compound; space group; system; theory; remark; result; measured
LaSbO4; I41/a; (001) surface, 11.6 Å film; OFR2; -; electron affinity 4.00 eV; -
chalcopyrite AgAlSe2; -; lutetium at the silver position, site fraction 1/8; mTASK; -; "computed widest gap near the Fermi level 2.812 eV; computed gap between filled and empty levels 0.000 eV"; undoped AgAlSe2 (I-42d): band gap 2.55 eV
NaLi3Ca4Tl4Sn4; P-43m; -; DFT-HSE06; -; energy of mixing from NaCaTlSn and LiCaTlSn in the F-43m structure 1.486 meV/atom; -
ScPdGa; P-62m; (10-10) surface, 6.3 Å film; DFT-r2SCAN; -; surface energy 1.73 J/m²; -
Sc5MnCu4; P4/mmm; -; DFT-HSE06; doubtful: it includes the strain energy of another functional's geometry; energy of formation -0.14 eV per atom; -
Y2PtZn3; Pmm2; neutral Zn vacancy (next to 2 Pt and 1 Zn), 24-atom cell; DFT-HSE06; -; density of states within about 0.4 eV of the Fermi level 0.554 states/eV per atom; -
Pt5RuTi2; Pbam, orthorhombic; neutral titanium-site vacancy, 32-site supercell, all Δμ = 0 relative to the elemental phases; PET-OMat-S (machine-learned potential); -; defect formation energy 3.85 eV; -
Lu4O3S5; Cm, monoclinic; -; DFT-PBEsol; doubtful; mean electron mass 1.45 electron masses; -